DFT results

1. ZrCrAu$_8$ (P4/m, No. 83): r2SCAN atomic volume 17.5 Å^3/atom
2. RbCuO$_2$ (Cmcm, No. 63): r2SCAN atomic volume 19.4 Å^3/atom; vs experiment: volume = 19.50 Å³/atom (diffraction)